Calculated properties

A15 Ti3Pt, (111) in-plane biaxial strain of +1% | HSEsol+SOC | volume: 15.4 Å³ per atom; vs expt.: unstrained Ti3Pt (Pm-3n): volume = 15.91 Å³/atom (diffraction)
orthorhombic GaAlB2N4 (Amm2) | optB86b-vdW | volume: 8.3 Å³ per atom
orthorhombic Sr4AsP (Cmcm) | LDA | volume: 29.5 Å³ per atom
tetragonal Au2AlGaS4 (I-4) | PBEsol | volume: 20.6 Å³ per atom
monoclinic ZnCd2HgS3Se (Pm) | r2SCAN | volume: 24.8 Å³ per atom
tetragonal ZnPdCu2 (P4/mmm) | PET-OMat-S (machine-learned potential) | volume: 13.2 Å³ per atom
orthorhombic AlBNAs (Pmm2) | HISS+SOC | volume: 11.8 Å³ per atom
rhombohedral C2GeSi2 (R-3m) | GFN1-xTB (tight binding) | volume: 14.8 Å³ per atom